MoSeTe [P63mc] by rev-vdW-DF2 -> conduction-band effective mass 0.53 mₑ
ZrGeSi2O8 [P3m1] by revTPSS (remark: doubtful: it includes the strain energy of another functional's geometry) -> formation energy from the elements -2.57 eV per atom
PdNiSi2 [Pmn21] by DFT-r2SCAN -> ρ 6.840 g/cm3, average nearest-neighbor distance ⟨d_NN⟩ 2.339 Å, lattice parameter along the a axis 3.386 Å, cell length b 5.387 Å, c lattice constant 5.890 Å, average nearest-neighbor distance at the 10-coordinate Pd site 2.588 Å
Na2OsO4 [P-62m] by DFT-PBE -> lattice parameter along the a axis 9.696 Å, c lattice constant 3.198 Å, ρ 5.743 g/cm3, average nearest-neighbor distance ⟨d_NN⟩ 2.044 Å; vs lab value: a = 9.613, c = 3.157 Å (hexagonal, powder, 300 K, synchrotron XRD)
cubic K2SiF6 [Fm-3m], +0.8% uniaxial strain along [001] by PBE+D3 -> calculated direct band gap 7.361 eV; vs lab value: unstrained K2SiF6 (Fm-3m): optical gap 9.6 eV (powder, 7.3 K, exciton peak in synchrotron VUV luminescence excitation spectrum)
Na3SbO4 [I-43m] by DFT-r2SCAN -> orientationally averaged effective hole mass (harmonic average) 2.232 mₑ
ordered Mg0.4Zn0.6O [Imm2], -2% uniaxial strain parallel to [100] by PBE+D3(BJ) -> conduction-band effective mass 0.25 mₑ
TiGeO4 [Cmmm], biaxially strained by +0.8% in the (001) plane by optB88-vdW -> volume per atom 10.4 Å3/atom
titanium orthosilicate [Fmmm] by SevenNet-0 (machine-learned potential) -> formation energy from the elements -2.93 eV per atom
tungsten trioxide [P-421m] by WC -> energy relative to the P4/nmm phase -2.89 meV atom⁻¹
GaPSe4 [I-4], biaxially strained by -3.6% in the (001) plane by DFT-PBE -> ε_zz (z normal to the (001) plane) 3.604 %
NbW2ReSe8 [P3m1], under +4.5% shear between [11-20] and [1-100] by PBE+D3(BJ) -> density of states within about 0.4 eV of the Fermi energy 0.381 states/eV per atom, spin polarization around the Fermi energy 8.95 %, largest on-site spin moment 0.439 μ_B, E_strain 6.717 meV atom⁻¹, shear stress 2.401 GPa